{"compound": "MgMoTeO₆", "space_group": "#149", "method": "DFT-PBEsol", "remark": "doubtful", "G_Hill [GPa]": 42.26, "Hill-averaged Young's modulus [GPa]": 113.3, "elastic tensor component C11 [GPa]": 231.7, "elastic tensor component C12 [GPa]": 175.8, "ν (Hill average)": 0.340, "polycrystalline longitudinal elastic wave velocity vl [km s⁻¹]": 5.712}
{"compound": "HfNbSi2C4", "space_group": "P3m1", "system": "-2.25% biaxial strain in the (0001) plane", "method": "DFT-PBEsol", "density of electronic states g(E) within roughly 0.2 eV on either side of the Fermi level [states/eV per atom]": 0.390, "E_strained − E_unstrained [meV atom⁻¹]": 14.46, "mean biaxial stress (tension positive) [GPa]": -8.492}
{"compound": "gamma-MgH₂", "system": "Pbcn starting configuration", "method": "HSE06+BSE", "Eb (lowest direct exciton) [eV]": 0.445, "refractive index n at 589 nm with electron-hole interaction": 2.133, "experiment": "MgH2 (alpha, rutile type, P42/mnm): refractive index 1.95 (at 589.3 nm, in the basal plane, optical measurement)"}
{"compound": "Au-Ag-Sn compound Au₃Ag₃Sn₂", "space_group": "#187", "method": "DFT-r2SCAN", "E_f [eV atom⁻¹]": -0.01}